Calculated properties

Cd6 S1 Se1 Te4 (P3m1), neutral Te vacancy defect (VTe) (site 1 of 4), 36-site supercell, all Δμ = 0 relative to the elemental phases; r2SCAN+D3(BJ)-ATM (remark: doubtful: it includes the strain energy of another functional's geometry); E_f 2.89 eV
As1 Sc4 Te4 (I4/m); r2SCAN+SOC; electronic DOS in a window of about ±0.4 eV centered on the Fermi energy 0.418 states/eV per atom
Ta1 Ti1 W2 (F-43m); HSE06; electronic DOS in a window of about ±0.2 eV centered on the Fermi energy 0.930 states/eV per atom; mean Fermi velocity ⟨v_F⟩ 6.072 10⁵ m/s
Mn1 Si1 Sm1 (P4/nmm); HSE06; total magnetic moment per atom 3.33 μB/atom
In2 Te1 (P-3m1), Te-site Bi (BiTe), 1 out of 9; HSE06 (remark: doubtful); electronic DOS in a window of about ±0.4 eV centered on the Fermi energy 0.240 states/eV per atom
Ni1 Sc3 Zn2 (P2/m); r2SCAN+rVV10; volume per atom 17.3 Å³/atom
C3 Ca2 Na2 O9 (Amm2), O-site Cl (ClO) (site 3 of 4), Cl doping level: 5.56%; PBEsol (remark: doubtful); computed widest DOS gap near the Fermi level E_F 1.776 eV [experiment: undoped C3 Ca2 Na2 O9 (Amm2): optical gap = 6.05 eV (powder, UV cutoff edge in diffuse reflectance)]
Mo1 Ni5 (F-43m); LDA; electronic DOS in a window of about ±0.4 eV centered on the Fermi energy 0.985 states/eV per atom
Al2 Co3 Ga2 (R-3m), (0001) face, thickness t = 6.4 Å; HISS; electronic DOS in a window of about ±0.2 eV centered on the Fermi energy 0.542 states/eV per atom
Li3NbO4 (Pmn21), (010) surface, 11.2 Å film; mBEEF (remark: doubtful: it includes the strain energy of another functional's geometry); surface energy per unit area 0.48 J m⁻²
anatase TiO₂, (110) face, thickness t = 4.0 Å; LAK; electron affinity χ 4.01 eV [experiment: TiO2 (anatase, I41/amd): electron affinity = 4.1 eV (conduction band minimum relative to vacuum)]
Sr2Cu4AsSb3 (P-4m2), neutral Sr vacancy, 30-atom cell; BEEF-vdW; electronic DOS in a window of about ±0.4 eV centered on the Fermi energy 0.351 states/eV per atom
O4 Pt1 Ti1 (I4₁md), (110) face, thickness t = 13.8 Å; HSE06; electron affinity χ 6.13 eV
BiIn3Te6, neutral Te vacancy (site 4 of 6) in a sheet, 40-atom cell; HSE06; computed widest DOS gap near the Fermi level E_F 0.308 eV; computed E_gap (HOMO-LUMO) 0.308 eV
NbPt3 (P21/m); HSE06; electronic DOS in a window of about ±0.4 eV centered on the Fermi energy 0.327 states/eV per atom
rock-salt YN (Fm-3m), Lu substituting for Y, 1 in 16; HSE06; computed widest DOS gap near the Fermi level E_F 1.103 eV; computed E_gap (HOMO-LUMO) 1.103 eV [experiment: undoped YN (Fm-3m): band gap = 1.5 eV]